Formula & Space group & Theory & Remark & Result & observed \\
\hline
RuIr$_{2}$NiSi$_{8}$ & Cmmm & PET-OMat-S (machine-learned potential) & - & VRH shear modulus G 43.93 GPa; Young's modulus (Voigt–Reuss–Hill average) 121.0 GPa; highest Γ-point phonon frequency of the simulation cell 380.8 cm-1; ν$_{VRH}$ 0.378; longitudinal sound speed in the polycrystalline material 5.617 km s⁻¹; transverse acoustic velocity v$_{T}$ in polycrystalline form 2.489 km s⁻¹ & - \\
Ag3NbTe2S2 & Cmm2 & PET-OMAD-S (machine-learned potential) & - & VRH shear modulus G 12.89 GPa; Young's modulus (Voigt–Reuss–Hill average) 33.26 GPa; highest Γ-point phonon frequency of the simulation cell 388.2 cm-1; ν$_{VRH}$ 0.290; longitudinal sound speed in the polycrystalline material 2.852 km s⁻¹; transverse acoustic velocity v$_{T}$ in polycrystalline form 1.550 km s⁻¹ & - \\
Na & Im-3m & PET-OMAD-S (machine-learned potential) & - & VRH shear modulus G 2.15 GPa; Young's modulus (Voigt–Reuss–Hill average) 5.93 GPa; stiffness matrix element C11 8.31 GPa; stiffness matrix element C12 7.85 GPa; stiffness matrix element C44 6.13 GPa; ν$_{VRH}$ 0.377 & shear modulus = 1.7 GPa (295 K, acoustic), Young's modulus = 6.8 GPa (bcc, 298 K), C11 = 7.6 GPa (single crystal), C12 = 6.25 GPa (single crystal, 298 K), C44 = 4.19 GPa (single crystal, 299 K, low reliability), Poisson's ratio = 0.34 (bcc, 298 K, annealed) \\
MnFePdNiPt4 & Amm2 & MACE-MPA-0 (machine-learned potential) & - & VRH shear modulus G 86.95 GPa; Young's modulus (Voigt–Reuss–Hill average) 229.7 GPa; highest Γ-point phonon frequency of the simulation cell 215.2 cm-1; excess enthalpy over a mechanical mixture of Amm2 MnFePdNi$_{5}$ and Amm2 MnFePdPt$_{5}$ -20.36 meV per atom & - \\
Na$_{3}$LiB$_{4}$O$_{8}$ & P1 & SevenNet-l3i5 (machine-learned potential) & - & VRH shear modulus G 19.38 GPa; Young's modulus (Voigt–Reuss–Hill average) 50.37 GPa; highest Γ-point phonon frequency of the simulation cell 1423 cm-1; ν$_{VRH}$ 0.300; longitudinal sound speed in the polycrystalline material 5.790 km s⁻¹; transverse acoustic velocity v$_{T}$ in polycrystalline form 3.097 km s⁻¹ & - \\
TiNb2CN2 & P-3m1 & MACE-MPA-0 (machine-learned potential) & - & VRH shear modulus G 136.4 GPa; Young's modulus (Voigt–Reuss–Hill average) 354.7 GPa; stiffness matrix element C11 462.7 GPa; stiffness matrix element C12 208.9 GPa; stiffness matrix element C13 219.1 GPa; stiffness matrix element C33 449.4 GPa & - \\
AlGa5As6 & Cm & PET-OMat-S (machine-learned potential) & - & VRH shear modulus G 38.99 GPa; Young's modulus (Voigt–Reuss–Hill average) 96.28 GPa; ν$_{VRH}$ 0.235; estimated Vickers hardness (empirical correlation) 5.887 GPa; longitudinal sound speed in the polycrystalline material 4.840 km s⁻¹; transverse acoustic velocity v$_{T}$ in polycrystalline form 2.849 km s⁻¹ & - \\
CuInSSe & Cc & MACE-MPA-0+D3(BJ) (machine-learned potential) & - & VRH shear modulus G 20.27 GPa; Young's modulus (Voigt–Reuss–Hill average) 55.18 GPa & - \\
MgBiSbO$_{6}$ & P4$_{2}$nm & PBEsol & - & VRH shear modulus G 75.21 GPa; Young's modulus (Voigt–Reuss–Hill average) 193.5 GPa; highest Γ-point phonon frequency of the simulation cell 707.3 cm-1; excess enthalpy over a mechanical mixture of P42/mnm MgBi$_{2}$O$_{6}$ and P42/mnm MgSb$_{2}$O$_{6}$ 2.555 meV per atom; ν$_{VRH}$ 0.286; longitudinal sound speed in the polycrystalline material 6.034 km s⁻¹ & - \\
W$_{2}$CrMoO$_{12}$ & Cm & rVV10 & - & VRH shear modulus G 41.97 GPa; Young's modulus (Voigt–Reuss–Hill average) 101.8 GPa; highest Γ-point phonon frequency of the simulation cell 1032 cm-1; ν$_{VRH}$ 0.213 & - \\
ThPd & Pnma & PET-MAD-S 1.6 (machine-learned potential) & - & VRH shear modulus G 18.36 GPa; Young's modulus (Voigt–Reuss–Hill average) 52.00 GPa; ν$_{VRH}$ 0.416; longitudinal sound speed in the polycrystalline material 3.311 km s⁻¹; transverse acoustic velocity v$_{T}$ in polycrystalline form 1.256 km s⁻¹; elastic-constant Debye temperature T$_{D}$ 146.8 K & - \\
NaH$_{3}$SeO$_{5}$ & Cc & MACE-MPA-0 (machine-learned potential) & - & VRH shear modulus G 11.23 GPa; Young's modulus (Voigt–Reuss–Hill average) 29.02 GPa; highest Γ-point phonon frequency of the simulation cell 3436 cm-1; ν$_{VRH}$ 0.292; longitudinal sound speed in the polycrystalline material 3.944 km s⁻¹; transverse acoustic velocity v$_{T}$ in polycrystalline form 2.138 km s⁻¹ & - \\
HgTiN$_{2}$ & P3m1 & PBE & - & VRH shear modulus G 33.22 GPa; Young's modulus (Voigt–Reuss–Hill average) 91.58 GPa; stiffness matrix element C11 180.2 GPa; stiffness matrix element C12 108.4 GPa; stiffness matrix element C13 78.93 GPa & - \\
ZrGeSi$_{4}$N$_{8}$ & Pm & GFN1-xTB (tight binding) & - & VRH shear modulus G 48.84 GPa; Young's modulus (Voigt–Reuss–Hill average) 129.8 GPa; highest Γ-point phonon frequency of the simulation cell 996.5 cm-1; ν$_{VRH}$ 0.329; longitudinal sound speed in the polycrystalline material 7.050 km s⁻¹; transverse acoustic velocity v$_{T}$ in polycrystalline form 3.562 km s⁻¹ & - \\
rhombohedral lithium niobate & R3c & CHGNet 0.3.0 (machine-learned potential) & - & VRH shear modulus G 43.13 GPa; Young's modulus (Voigt–Reuss–Hill average) 111.9 GPa; stiffness matrix element C11 143.8 GPa; stiffness matrix element C12 63.10 GPa; stiffness matrix element C13 61.58 GPa; stiffness matrix element C33 171.3 GPa & shear modulus = 68 GPa, Young's modulus = 170 GPa, C11 = 203 GPa (single crystal, constant field), C12 = 55 GPa (single crystal, 298 K), C13 = 68.2 GPa (296 K, ultrasonic velocities), C33 = 245 GPa (single crystal, constant field) \\
Ta$_{2}$NbN$_{3}$ & R32 & MACE-MPA-0 (machine-learned potential) & - & VRH shear modulus G 172.2 GPa; Young's modulus (Voigt–Reuss–Hill average) 452.7 GPa; highest Γ-point phonon frequency of the simulation cell 527.5 cm-1; excess enthalpy over a mechanical mixture of P$\bar{6}$m2 TaN and P$\bar{6}$m2 NbN 0.115 meV per atom & - \\
Sn3PbSe2S2 & P4/mmm & PBEsol & - & VRH shear modulus G 30.99 GPa; Young's modulus (Voigt–Reuss–Hill average) 79.20 GPa; ν$_{VRH}$ 0.278; longitudinal sound speed in the polycrystalline material 3.971 km s⁻¹; transverse acoustic velocity v$_{T}$ in polycrystalline form 2.203 km s⁻¹; elastic-constant Debye temperature T$_{D}$ 248.1 K & - \\
PbSn$_{2}$SSe$_{2}$ & P$\bar{3}$m1 & PET-OMat-S (machine-learned potential) & - & VRH shear modulus G 23.37 GPa; Young's modulus (Voigt–Reuss–Hill average) 60.50 GPa; stiffness matrix element C11 77.99 GPa; stiffness matrix element C12 27.98 GPa; stiffness matrix element C13 40.41 GPa; stiffness matrix element C33 67.31 GPa & - \\
Cd2Zn4Se3Te3 & P3m1 & PBEsol & - & VRH shear modulus G 20.56 GPa; Young's modulus (Voigt–Reuss–Hill average) 54.54 GPa; stiffness matrix element C11 81.06 GPa; stiffness matrix element C12 40.59 GPa & - \\
Hf$_{5}$N$_{5}$S$_{2}$ & C2/m & SevenNet-l3i5 (machine-learned potential) & - & VRH shear modulus G 70.32 GPa; Young's modulus (Voigt–Reuss–Hill average) 183.4 GPa; highest Γ-point phonon frequency of the simulation cell 693.6 cm-1; ν$_{VRH}$ 0.304; longitudinal sound speed in the polycrystalline material 5.049 km s⁻¹; transverse acoustic velocity v$_{T}$ in polycrystalline form 2.679 km s⁻¹ & - \\
In$_{2}$GaPAs$_{2}$ & Cm & PET-MAD-S 1.6 (machine-learned potential) & - & VRH shear modulus G 32.04 GPa; Young's modulus (Voigt–Reuss–Hill average) 81.79 GPa; ν$_{VRH}$ 0.276; estimated Vickers hardness (empirical correlation) 4.839 GPa; longitudinal sound speed in the polycrystalline material 4.464 km s⁻¹; transverse acoustic velocity v$_{T}$ in polycrystalline form 2.482 km s⁻¹ & - \\
Cd$_{2}$HgSeTe$_{2}$ & P3m1 & PBE+D3 & - & VRH shear modulus G 12.03 GPa; Young's modulus (Voigt–Reuss–Hill average) 32.92 GPa; stiffness matrix element C11 61.55 GPa; stiffness matrix element C12 33.84 GPa; stiffness matrix element C13 29.43 GPa & - \\
InAlS$_{3}$ & R3c & PET-MAD-S 1.6 (machine-learned potential) & - & VRH shear modulus G 41.91 GPa; Young's modulus (Voigt–Reuss–Hill average) 108.6 GPa; stiffness matrix element C11 159.3 GPa; stiffness matrix element C12 69.86 GPa; stiffness matrix element C13 49.89 GPa; stiffness matrix element C33 142.6 GPa & - \\
ordered Cd$_{0.5}$Hg$_{0.5}$Te & Cm & r²SCAN & - & VRH shear modulus G 13.89 GPa; Young's modulus (Voigt–Reuss–Hill average) 37.35 GPa; ν$_{VRH}$ 0.345; longitudinal sound speed in the polycrystalline material 2.967 km s⁻¹; transverse acoustic velocity v$_{T}$ in polycrystalline form 1.443 km s⁻¹; elastic-constant Debye temperature T$_{D}$ 147.0 K & - \\
In2GaAl4PAs6 & Cm & GFN1-xTB (tight binding) & - & VRH shear modulus G 23.11 GPa; Young's modulus (Voigt–Reuss–Hill average) 61.85 GPa; highest Γ-point phonon frequency of the simulation cell 418.3 cm-1 & - \\
Be3Y2As4 & P-6m2 & WC & - & VRH shear modulus G 33.77 GPa; Young's modulus (Voigt–Reuss–Hill average) 87.54 GPa; stiffness matrix element C11 141.0 GPa; stiffness matrix element C12 64.68 GPa; stiffness matrix element C13 32.10 GPa; stiffness matrix element C33 115.3 GPa & - \\
MgAl3B8 & P6/mmm & PET-MAD-S 1.6 (machine-learned potential) & - & VRH shear modulus G 123.0 GPa; Young's modulus (Voigt–Reuss–Hill average) 298.0 GPa; stiffness matrix element C11 501.3 GPa; stiffness matrix element C12 111.5 GPa; stiffness matrix element C13 -2.93 GPa; stiffness matrix element C33 377.7 GPa & - \\
ZnCdHfGeO$_{6}$ & R3 & MACE-MPA-0+D3(BJ) (machine-learned potential) & - & VRH shear modulus G 88.95 GPa; Young's modulus (Voigt–Reuss–Hill average) 230.4 GPa; stiffness matrix element C11 343.7 GPa; stiffness matrix element C12 151.2 GPa; stiffness matrix element C13 118.7 GPa; stiffness matrix element C33 251.3 GPa & - \\
Sr$_{2}$HfSnO$_{6}$ & C2/m & MACE-MPA-0 (machine-learned potential) & - & VRH shear modulus G 80.95 GPa; Young's modulus (Voigt–Reuss–Hill average) 205.8 GPa; ν$_{VRH}$ 0.271 & - \\
Ti$_{3}$GeN$_{4}$O$_{2}$ & P1 & MACE-MPA-0 (machine-learned potential) & - & VRH shear modulus G 28.60 GPa; Young's modulus (Voigt–Reuss–Hill average) 73.80 GPa; highest Γ-point phonon frequency of the simulation cell 706.5 cm-1; excess enthalpy over a mechanical mixture of Cmc21 Ti$_{2}$N$_{2}$O and Cmc21 Ge$_{2}$N$_{2}$O 35.68 meV per atom; ν$_{VRH}$ 0.290; longitudinal sound speed in the polycrystalline material 5.579 km s⁻¹ & - \\
rock-salt InN & Fm-3m & PW91 & doubtful & VRH shear modulus G 94.00 GPa; Young's modulus (Voigt–Reuss–Hill average) 236.4 GPa; stiffness matrix element C11 252.6 GPa; stiffness matrix element C12 117.4 GPa; stiffness matrix element C44 117.2 GPa; ν$_{VRH}$ 0.258 & - \\
HfPtS$_{4}$ & P2/m & MACE-MPA-0+D3(BJ) (machine-learned potential) & - & VRH shear modulus G 23.06 GPa; Young's modulus (Voigt–Reuss–Hill average) 59.91 GPa; ν$_{VRH}$ 0.299 & - \\